First-principles data

compound; symmetry; case; theory; remark; net magnetization [Bohr magnetons per atom]; observed
tetragonal RuCoSnAl; No. 99; +2% biaxial strain in (001), no Poisson relaxation; DFT-PBE; -; 0.11; -
CoCu2; I4/mmm; -1% biaxial strain in the (110) plane; DFT-PBEsol; -; 0.53; -
trigonal SnReS3Se; No. 156; -; rVV10; -; 0.15; -
ZrTaCoSi2; I-4m2; -1% biaxial strain in the (001) plane; DFT-PBE; -; 0.34; -
rhombohedral Ca2Cr15Ga2; No. 166; -; DFT-PBE; -; 0.00; -
rhombohedral FeScO3; No. 155; keeping the FeAlO3 lattice; DFT-r2SCAN; -; 1.00; -
V2AlO4; I41/amd; -; DFT-PBEsol; -; 0.00; -
tetragonal Co3Pt2Pd; No. 123; +1.6% [110] uniaxial strain, lateral dimensions fixed; DFT-PBEsol; -; 1.11; -
monoclinic HfTi2VSe8; No. 3; -; AM05; -; 0.09; -
alpha-Sr2VO4; -; +1.5% biaxial strain in (110), no Poisson relaxation; optB86b-vdW; -; 0.12; -
orthorhombic MnTiO2Br2; No. 25; -; DFT-r2SCAN; -; 0.83; -
tetragonal CaMnF4; No. 140; +2.4% biaxial strain in (001), no Poisson relaxation; DFT-r2SCAN; -; 0.83; -
monoclinic Co3Pd; No. 12; -; BLYP; -; 1.39; -
tetragonal Eu2CoAg; No. 123; -; DFT-PBEsol; doubtful; 3.30; -
tetragonal TbRhSi3; No. 107; (001) biaxial strain, ε = -1.5%; DFT-PBE; -; 1.16; -
orthorhombic MnFe2Pd4Ni5; No. 25; (100) biaxial strain, ε = +1.2%; DFT-PBEsol; -; 1.17; -
trigonal LiCrPBr; No. 156; -; rSCAN; -; 0.75; -
rhombohedral MgNiO2; No. 166; (0001) biaxial strain, ε = -2.4%; DFT-PBEsol; -; 0.00; -
NbVMn; Imma; -; DFT-r2SCAN; doubtful; 0.32; -
AgFeNbO4; P4122; -; PBE+U; -; 0.00; -
cubic manganese monosilicide; No. 216; -; DFT-r2SCAN; -; 1.40; MnSi (phase not stated): saturation moment per atom 0.2 μB (spontaneous moment from magnetization)
trigonal FeCoNi; No. 156; +2.4% [0001]/[1-100] shear strain; DFT-PBEsol; -; 1.61; unstrained Fe0.3333Co0.3333Ni0.3333 (alloy, Fm-3m): saturation moment per atom 1.7 μB (5 K, SQUID magnetometry)
rhombohedral Co3AsO7; No. 160; -; PBE+U; -; 0.00; -
beta-Fe2PO5; -; +1.6% [001] uniaxial strain, lateral dimensions fixed; DFT-r2SCAN; -; 0.00; -